First-principles data

SiF4 (silicon tetrafluoride) in I-43m, cubic was studied in rev-vdW-DF2 (remark: doubtful: two programs disagree under rev-vdW-DF2), where its cell volume per atom equals 15.8 Å³ per atom. Measurements on it find a volume of 15.83 Å³/atom (diffraction).

Sr4PbS5 in I4/mmm was studied in DFT (PBEsol), where its cell volume per atom equals 26.4 Å³ per atom.

MgFeF6 (magnesium iron fluoride) in R-3, rhombohedral (+0.8% equibiaxial strain in (0001)) was studied in PET-OMat-S (machine-learned potential), where its cell volume per atom equals 13.1 Å³ per atom.

NbPt intermetallic in Amm2, orthorhombic was studied in OFR2, where its cell volume per atom equals 16.3 Å³ per atom.

Within optB86b-vdW, TiNbSi2 in C2/m is found to have a cell volume per atom of 15.3 Å³ per atom.

Zr3S5Te in P3m1, trigonal (+1.5% uniaxial deformation along [11-20]) was studied in BEEF-vdW, where its cell volume per atom equals 26.3 Å³ per atom.

Within DFT (LDA), ordered Sn0.9Si0.1 in R3m, rhombohedral (+1% equibiaxial strain in (0001)) is found to have a cell volume per atom of 33.1 Å³ per atom.

Hf2N2Se in Immm, orthorhombic was studied in DFT (PBEsol), where its cell volume per atom equals 17.1 Å³ per atom.

Pb3Hg2Se3Te2 in Cm, monoclinic was studied in DFT (r2SCAN), where its cell volume per atom equals 30.9 Å³ per atom.

Within HISS, Hg2ZnSSe2 in P3m1, trigonal is found to have a cell volume per atom of 25.6 Å³ per atom.

Within AM05, Ca3La3As2PS3 in Cm, monoclinic is found to have a cell volume per atom of 25.9 Å³ per atom.

Within rVV10, Bi2SSeTe in P21/m, monoclinic is found to have a cell volume per atom of 31.5 Å³ per atom.

Ti2CGe MAX phase in P63/mmc, hexagonal (+1.5% equibiaxial strain in (10-10)) was studied in MS-PBEl, where its cell volume per atom equals 13.6 Å³ per atom.

Ta3Mo intermetallic in Cmcm, orthorhombic was studied in MACE-MPA-0 (machine-learned potential), where its cell volume per atom equals 17.5 Å³ per atom.

Within hybrid DFT (HSE06), Y2AgGe in Amm2 is found to have a cell volume per atom of 24.3 Å³ per atom.

RbAsCl3F in P1, triclinic (-3% equibiaxial strain in (001)) was studied in SevenNet-l3i5 (machine-learned potential) (remark: doubtful: it relaxed to a cell whose proportions differ from the given one's by over 8%), where its cell volume per atom equals 30.5 Å³ per atom.